{"compound": "Zn₄S₂SeTe", "space_group": "#115", "method": "PBEsol", "remark": "without LO-TO splitting", "top zone-centre optical mode [cm⁻¹]": 306}
{"compound": "Ga₂Al₂P₃Sb", "space_group": "#5", "method": "SG4", "remark": "without LO-TO splitting", "top zone-centre optical mode [cm⁻¹]": 435}
{"compound": "ordered In₀.₇₅Ga₀.₂₅Sb", "space_group": "#115", "method": "r2SCAN", "remark": "without LO-TO splitting", "top zone-centre optical mode [cm⁻¹]": 203}
{"compound": "Al₄Se₃STe₂", "space_group": "#5", "method": "HISS", "remark": "without LO-TO splitting", "top zone-centre optical mode [cm⁻¹]": 438}
{"compound": "In₅Ga₂P₅As₂", "space_group": "#160", "system": "external pressure of 1 GPa", "method": "r2SCAN", "remark": "without LO-TO splitting", "top zone-centre optical mode [cm⁻¹]": 372}
{"compound": "Ca₃Al", "space_group": "#221", "method": "PET-OMat-S (machine-learned potential)", "remark": "without LO-TO splitting", "top zone-centre optical mode [cm⁻¹]": 218}
{"compound": "Pd5In", "space_group": "R32", "method": "PBEsol", "remark": "without LO-TO splitting", "top zone-centre optical mode [cm⁻¹]": 211}
{"compound": "CsRbS", "space_group": "P63/mmc", "method": "PET-OMAD-S (machine-learned potential)", "remark": "without LO-TO splitting", "top zone-centre optical mode [cm⁻¹]": 177}
{"compound": "ordered Cs₀.₅K₀.₅Br", "space_group": "#166", "system": "external pressure of 2 GPa", "method": "HSE06", "remark": "without LO-TO splitting", "top zone-centre optical mode [cm⁻¹]": 135}
{"compound": "Zn4SeTe3", "space_group": "R3m", "method": "LDA", "remark": "without LO-TO splitting", "top zone-centre optical mode [cm⁻¹]": 229}
{"compound": "In₂Ga₂AlAs₅", "space_group": "#119", "system": "biaxial ε∥ = -0.8%, (001) plane", "method": "r2SCAN", "remark": "without LO-TO splitting", "top zone-centre optical mode [cm⁻¹]": 372}
{"compound": "LiCu₃TiTe₄", "space_group": "#215", "system": "biaxial ε∥ = +4.5%, (111) plane", "method": "HSEsol+SOC", "remark": "without LO-TO splitting", "top zone-centre optical mode [cm⁻¹]": 302}
{"compound": "TiSiO₄", "space_group": "#82", "method": "MACE-MPA-0 (machine-learned potential)", "remark": "without LO-TO splitting", "top zone-centre optical mode [cm⁻¹]": 964}
{"compound": "Co₄P₄SeS₃", "space_group": "#146", "system": "biaxial ε∥ = +1.2%, (10-10) plane", "method": "PBEsol", "remark": "without LO-TO splitting", "top zone-centre optical mode [cm⁻¹]": 453}
{"compound": "CoSn2", "space_group": "Fm-3m", "method": "MACE-MPA-0 (machine-learned potential)", "remark": "without LO-TO splitting", "top zone-centre optical mode [cm⁻¹]": 187}
{"compound": "Ta3ZrW2", "space_group": "P4/mmm", "system": "+3% uniaxial strain along [001], other dimensions held", "method": "EAM (force field)", "remark": "without LO-TO splitting", "top zone-centre optical mode [cm⁻¹]": 171}
{"compound": "Fe₅Al₃", "space_group": "#229", "method": "r2SCAN", "remark": "without LO-TO splitting", "top zone-centre optical mode [cm⁻¹]": 376}
{"compound": "SO₂", "space_group": "#19", "system": "external pressure of 8 GPa", "method": "r2SCAN+D3(BJ)", "remark": "without LO-TO splitting", "top zone-centre optical mode [cm⁻¹]": 1316, "experiment": "SO2 (Aea2) at ambient pressure: highest zone-centre phonon 1322 cm⁻¹ (infrared absorption)"}
{"compound": "AgZnAsSe₄", "space_group": "#82", "method": "r2SCAN+D3(BJ)-ATM", "remark": "without LO-TO splitting", "top zone-centre optical mode [cm⁻¹]": 283}
{"compound": "Ba3SrNb2O9", "space_group": "P-3m1", "system": "+3% uniaxial strain along [11-20], other dimensions held", "method": "r2SCAN", "remark": "without LO-TO splitting", "top zone-centre optical mode [cm⁻¹]": 813}
{"compound": "CdSe", "space_group": "#225", "method": "HSE06", "remark": "without LO-TO splitting", "top zone-centre optical mode [cm⁻¹]": 83, "experiment": "CdSe (wurtzite, P63mc): zone-centre TO phonon 166.5 cm⁻¹ (single crystal, A1)"}
{"compound": "Na₂SiSeO₆", "space_group": "#146", "system": "biaxial ε∥ = +2.25%, (11-20) plane", "method": "PBEsol", "remark": "without LO-TO splitting", "top zone-centre optical mode [cm⁻¹]": 748}
{"compound": "Mn2NiPt9", "space_group": "P-3m1", "system": "+0.8% biaxial strain in the (0001) plane", "method": "r2SCAN", "remark": "without LO-TO splitting", "top zone-centre optical mode [cm⁻¹]": 211}
{"compound": "Mn₂FeAl", "space_group": "#123", "system": "with the lattice vectors of Mn₂FeGa", "method": "PBEsol", "remark": "without LO-TO splitting", "top zone-centre optical mode [cm⁻¹]": 402}
{"compound": "γ-CsPbI₃", "system": "biaxial ε∥ = -0.5%, (001) plane", "method": "PBEsol", "remark": "without LO-TO splitting", "top zone-centre optical mode [cm⁻¹]": 116}
{"compound": "SeOF₂", "space_group": "#1", "system": "external pressure of 2 GPa", "method": "HSE06+D3(BJ)", "remark": "without LO-TO splitting", "top zone-centre optical mode [cm⁻¹]": 1035}
{"compound": "TlHgRhI₆", "space_group": "#149", "method": "HSE06", "remark": "without LO-TO splitting", "top zone-centre optical mode [cm⁻¹]": 206}
{"compound": "orthorhombic Sb₂Se₃", "method": "LDA", "remark": "without LO-TO splitting", "top zone-centre optical mode [cm⁻¹]": 215, "experiment": "highest zone-centre phonon 213 cm⁻¹ (at 300 K, by Raman spectroscopy, on a single crystal)"}
{"compound": "Mg2CoSn", "space_group": "P63/mmc", "system": "+2% uniaxial strain along [11-20]", "method": "r2SCAN", "remark": "without LO-TO splitting", "top zone-centre optical mode [cm⁻¹]": 289}
{"compound": "CoCu₂In₂", "space_group": "#156", "system": "external pressure of 16 GPa", "method": "PBEsol", "remark": "without LO-TO splitting", "top zone-centre optical mode [cm⁻¹]": 278}
{"compound": "beta-Cu₂HgI₄", "space_group": "#121", "method": "r2SCAN", "remark": "without LO-TO splitting", "top zone-centre optical mode [cm⁻¹]": 136}
{"compound": "AgRu₇", "space_group": "#123", "system": "with the lattice vectors of AgCu₇", "method": "SevenNet-0 (machine-learned potential)", "remark": "without LO-TO splitting", "top zone-centre optical mode [cm⁻¹]": 301}